According to DFT-HSE06, ordered AuTe0.5S0.5 (#36) has a computed Eg of 0.00 eV. At the rVV10 level, Bi1 Sn1 Te3 (#148) shows a computed Eg of 0.00 eV. According to PBEsol+DMFT, Hf2VMoGa2 (P-4m2) has a computed Eg of 0.00 eV. At the DFT-HSE06 level, Ru3 Zr5 (#123) (uniaxial [110] strain of -2.25%, laterally clamped) shows a computed Eg of 0.00 eV. According to r²SCANh, ordered In0.25Ga0.25Al0.5P0.5Sb0.5 (#3) has a computed Eg of 1.11 eV. At the DFT-PBEsol level, TaW2MoSi8 (Pmmm) shows a computed Eg of 0.00 eV. At the DFT-HSE06 level, F6 Na1 Ru1 (#148) ((0001) in-plane biaxial strain of +0.5%) (remark: doubtful: it relaxed to a cell whose proportions differ from the given one's by over 8%) shows a computed Eg of 3.78 eV. According to DFT-HSE06, Be1 Mg1 Se2 (#115) has a computed Eg of 3.72 eV. According to mBJ, marcasite FeS2 (#58) ((001) in-plane biaxial strain of +0.75%) has a computed Eg of 1.84 eV. At the r²SCANh level, As1 Nb1 Ru1 (#216) (same cell size and shape as NbRuSb) shows a computed Eg of 1.20 eV. At the DFT-HSE06 level, Pt1 Ru4 Ti1 (#216) (same cell size and shape as TiCo4Pt) shows a computed Eg of 0.00 eV. At the r²SCANh level, ordered Hg0.25Zn0.75S (#8) (under 1.5 GPa) shows a computed Eg of 2.28 eV. At the DFT-HSE06 level, ordered Sc0.8Ga0.2N (#71) (same cell size and shape as Sc4InN5) shows a computed Eg of 1.50 eV. At the DFT-HSE06 level, ordered Mg0.5Cd0.5SiP2 (#82) shows a computed Eg of 2.13 eV. According to DFT-r2SCAN, ordered Sc0.8In0.2N (#87) has a computed Eg of 1.32 eV. At the DD-PBE0 level, As2 Cs1 Mg4 P1 (#123) ((100) biaxial strain, ε∥ = +2%, ε⊥ = 0) shows a computed Eg of 2.23 eV. At the r²SCAN0 level, RbAuI2 (P63/mmc) shows a computed Eg of 5.12 eV. At the vdW-DF-cx level, CoNiAgIr (Pmm2) (-0.5% uniaxial strain along [010]) shows a computed Eg of 0.00 eV. According to RS-DDH, ordered Mg0.75Cd0.25O (#44) (same cell size and shape as Mg3ZnO4) has a computed Eg of 4.65 eV. At the DFT-r2SCAN level, Fe2 Os1 P8 Ru1 (#12) (+2% [001] uniaxial strain) shows a computed Eg of 0.61 eV. At the HSE03 level, Bi1 Br6 Cs1 Li2 (#148) ((10-10) in-plane biaxial strain of +0.5%) shows a computed Eg of 4.03 eV. According to DFT-r2SCAN, O3 Y2 (#60) (under 10 GPa) has a computed Eg of 4.97 eV. Experiment gives O3 Y2 (bixbyite, Ia-3) at ambient pressure a band gap of 5.5 eV. According to DFT (LDA), ordered Si0.5Ge0.5O2 (#30) has a computed Eg of 3.25 eV. At the DFT (LDA) level, Cs2KZrOH5 (I4mm) (-1% uniaxial strain along [100]) shows a computed Eg of 1.49 eV.